{"formula": "CoHgPb4", "sg": "I422", "xc": "DFT-PBE", "density [g/cm³]": 11.53, "mean distance to the nearest neighbour [Å]": 3.031, "lattice constant a [Å]": 7.468, "lattice constant c [Å]": 5.619, "mean distance from the Co site to its 10 nearest neighbours [Å]": 3.075}
{"formula": "Mg3Mn3In2", "sg": "C2, #5", "xc": "DFT-PBE", "volume [Å³/atom]": 18.8}
{"formula": "LuNaSSe", "sg": "I4_1md, #109", "xc": "PET-MAD-S 1.6 (machine-learned potential)", "shear modulus (Hill average) [GPa]": 39.18, "Young's modulus (Hill average) [GPa]": 94.59, "elastic constant C11 [GPa]": 144.4, "elastic constant C12 [GPa]": 22.48, "elastic constant C13 [GPa]": 19.74, "elastic constant C33 [GPa]": 85.86}
{"formula": "AlSb (aluminum antimonide)", "sg": "P6_3/mmc, #194", "lab value": "AlSb (F-43m): volume 28.86 Å³/atom (diffraction)", "xc": "SevenNet-0 (machine-learned potential)", "volume [Å³/atom]": 23.9}
{"formula": "cubic VFeSb", "case": "at the lattice parameters of NbFeSb", "xc": "DFT-r2SCAN", "remark": "doubtful", "shear modulus (Hill average) [GPa]": 19.63, "Young's modulus (Hill average) [GPa]": 53.25, "elastic constant C11 [GPa]": 150.7, "elastic constant C12 [GPa]": 17.55, "elastic constant C44 [GPa]": 5.80, "largest spin moment on one atom [μB]": 2.085}
{"formula": "SnSi2Ge3", "sg": "I-4m2, #119", "xc": "GW (G0W0@PBE)", "calculated smallest direct gap [eV]": 0.733}
{"formula": "Ti3WC4", "sg": "Pm-3m, #221", "case": "at the lattice parameters of V3WC4", "xc": "rSCAN", "density of states within about 0.2 eV of the Fermi level [states/eV per atom]": 0.285}
{"formula": "NiAuZn2Ge2", "sg": "R3m, #160", "xc": "PET-OMat-S (machine-learned potential)", "lowest optical phonon at the zone centre (negative if imaginary) [cm⁻¹]": 45.34}